Simulation summary

Compound & Space group & System & Functional & Remark & Calculated minimum direct band gap [eV] & observed \\
\hline
La2Pd2O5 & P42/m & +4.5% shear strain between [001] and [110] & HSE06 & - & 2.968 & - \\
WMoS$_4$ & P$\bar{6}$m2 & - & HSE06+D3(BJ) & - & 2.076 & WMoS4 (alloy, P63/mmc): smallest direct gap 1.85 eV (photoluminescence) \\
Na$_2$CuAg$_3$Cl$_6$ & C2 & - & ωB97X & - & 7.418 & - \\
3R-gallium selenide & - & uniaxially strained by +1.6% along [11$\bar{2}$0] & PBE0 & - & 2.365 & unstrained GaSe (R3m): band gap 2.0 eV \\
MgP4 & P21/c & at 5 GPa & M06-HF & - & 5.079 & - \\
dipotassium diselenide (KSe) & Immm & - & DD-PBE0 & - & 3.370 & - \\
KF2 & R-3m & - & HSE06 & - & 2.664 & - \\
Cs$_2$Li$_2$SeTe & P4mm & - & TPSSh & - & 3.136 & - \\
gallium tantalate (GaTaO$_4$) & C2/m & - & GW (G0W0 from r²SCAN) & - & 6.582 & - \\
potassium hexafluoroarsenate (KAsF$_6$) & R$\bar{3}$ & uniaxially strained by -3% along [0001] & r2SCAN & - & 6.562 & - \\
BeZnSnSiP$_4$ & I$\bar{4}$ & - & MGGAC & - & 1.991 & - \\
NbIrCuAl & F$\bar{4}$3m & - & r²SCAN-L & doubtful: the gap is so narrow that the bands may be crossed or inverted & 0.986 & - \\
K$_2$AlTlI$_6$ & R3 & - & HSE06 & - & 2.931 & - \\
Sc3AsSe3Te3 & R3m & - & LDA & doubtful: the gap is so narrow that the bands may be crossed or inverted & 0.718 & - \\
Ba$_2$InO$_3$Br & P4/nmm & biaxially strained by +1% in the (001) plane & PBEsol & - & 2.320 & - \\
ScY$_4$N$_5$ & I4/m & - & MN12-SX & - & 1.823 & - \\